triclinic MgMn$_{8}$Si$_{10}$O$_{30}$ in No. 1 / r2SCAN+U / formation enthalpy: -2.72 eV per atom
orthorhombic zirconium aluminum nitride Zr$_{3}$AlN in No. 63 / DFT (r2SCAN) / elongation of the equilibrium crystal shape: 1.01 / flatness of the Wulff polyhedron: 1.05 / percentage of total facet area from the dominant form in the equilibrium morphology: 28.8 % / Wulff-averaged surface energy: 1.98 J/m² / ΔE$_{f}$ (5 nm particle): -0.822 eV per atom / Wulff shape sphericity Ψ: 0.95
Pb6Se5 in C2/m / r2SCAN+rVV10 / mean atomic volume: 29.9 Å^3/atom
FeB-type YPt / r2SCAN+rVV10 / formation enthalpy: -1.32 eV per atom; vs measured: formation enthalpy = -208 kJ/mol, or -1.078 eV/atom (powder, direct synthesis calorimetry at 1473 K)
orthorhombic magnesium manganese aluminum sulfide MgMnAlS$_{4}$ in No. 74 / DFT (r2SCAN) / calculated bandgap energy: 0.00 eV
trigonal Pt$_{2}$ZnIn$_{2}$ intermetallic in No. 164 / DFT (r2SCAN) / shear modulus G: 46 GPa / elastic modulus (E): 124 GPa
monoclinic scandium niobium oxide ScNb$_{2}$O$_{6}$ in No. 14 / DFT (r2SCAN) / mass per unit volume: 5.08 g/cm^3 / energy above the convex hull of competing phases: 46 meV atom⁻¹ / energy of cohesion: 6.90 eV per atom / DOS(E$_{F}$): 0.33 per eV per atom
ThCr2Si2-type LaPd$_{2}$As$_{2}$ / DFT (r2SCAN) / magnetization M: 0.00 μB per atom
hexagonal actinium nitride AcN in No. 186 / DFT (r2SCAN) / calculated bandgap energy: 0.32 eV
monoclinic BeGeAsP in No. 9 / a search for surface states (r2SCAN) / calculated in-gap extent of unoccupied surface states below the bulk CBM: 0.41 eV / calculated energy by which filled surface states extend into the bandgap: 0.00 eV / calculated energy range of the band gap covered by surface states: 0.41 eV
cubic vanadium ruthenium germanide V$_{2}$RuGe in No. 216, neutral missing vanadium atom / DFT (r2SCAN) / change in net spin moment caused by a single vacancy: -1.35 μ_B
monoclinic K$_{2}$(SeH)Br in No. 11 / G0W0 from r2SCAN (with r2SCAN's spin-orbit coupling added) / minimum vertical band gap from one-shot GW with spin-orbit coupling: 5.62 eV / calculated offset of the smallest direct gap above the band gap in G0W0 with SOC: 0.00 eV
orthorhombic palladium telluride Pd$_{2}$Te (001) surface in No. 62 / DFT (r2SCAN) / surface energy γ: 0.54 J/m²
tetragonal CaGdMg$_{2}$ intermetallic in No. 123 / r2SCAN+rVV10 / largest atomic magnetic moment: 7.56 μ_B / magnetization: 0.00 T / absolute value of the spin polarization at E$_{F}$: 0.00 % / min(E$_{non}$-FM) − E$_{FM}$: -35 meV per magnetic atom
triclinic Ca$_{7}$Pd$_{8}$GaTe$_{8}$O$_{48}$ in No. 1 / DFT (r2SCAN) / shear modulus G: 50 GPa / elastic modulus (E): 130 GPa
trigonal Mg(IO$_{3}$)$_{2}$ in No. 143 / r2SCAN+rVV10 / K$_{0}$: 42 GPa; vs measured: Mg(IO3)2 (P21): bulk modulus = 22.2 GPa (powder, high-pressure XRD)
rhombohedral barium tin phosphide BaSn$_{2}$P$_{2}$ in No. 166 / the study of doping limits (r2SCAN+rVV10, against HSE06's band edges) / n-type doping limit below the conduction band minimum: 0.39 eV / lowest Fermi level attainable by p-type doping, referenced to the VBM: -0.51 eV
InGa3O6 in Cm / r2SCAN, with faces that a learned potential relaxed and DFT didn't / formation energy of a 5 nm nanoparticle from MLIP-relaxed slabs (no DFT relaxation): -1.809 eV per atom
orthorhombic sodium copper iodide Na$_{3}$CuI$_{4}$ in No. 31 / DFT (r2SCAN) / calculated bandgap energy: 2.73 eV
rhombohedral Th$_{3}$Pd$_{4}$ intermetallic in No. 148 / r2SCAN+rVV10 / shear modulus G: 20 GPa / elastic modulus (E): 56 GPa
cubic W$_{7}$Mo intermetallic in No. 229, (110) face / RPBE / ΔE_O (RPBE): -1.64 eV / ΔE_C (RPBE): 0.95 eV / RPBE adsorption energy difference E$_{ads}$(C) − E$_{ads}$(O): 2.59 eV
rhombohedral chromium hafnium nitride CrHf$_{4}$N$_{5}$ in No. 166 / DFT (r2SCAN) / mass per unit volume: 12.57 g/cm^3 / energy above the convex hull of competing phases: 62 meV atom⁻¹ / energy of cohesion: 6.93 eV per atom / DOS(E$_{F}$): 0.28 per eV per atom
HfPtGe in Pnma, (013) surface / DFT (PBEsol) / work function Φ: 4.43 eV
tetragonal barium bismuth oxide Ba$_{7}$Bi$_{3}$O$_{2}$ (001) surface in No. 139 / DFT (r2SCAN) (remark: on the Ba2O side of (001), nearest to Ba and Bi) / energy barrier for H$_{2}$ dissociation from the molecularly adsorbed state (r²SCAN): 0.38 eV / r2SCAN activation energy for H$_{2}$ dissociation from the gas phase: 0.267 eV / dissociative chemisorption energy of H$_{2}$ with fragments on neighbouring sites at the r²SCAN level: 0.18 eV / r2SCAN TS energy for H$_{2}$ dissociation relative to the gas-phase molecule and clean surface: 0.27 eV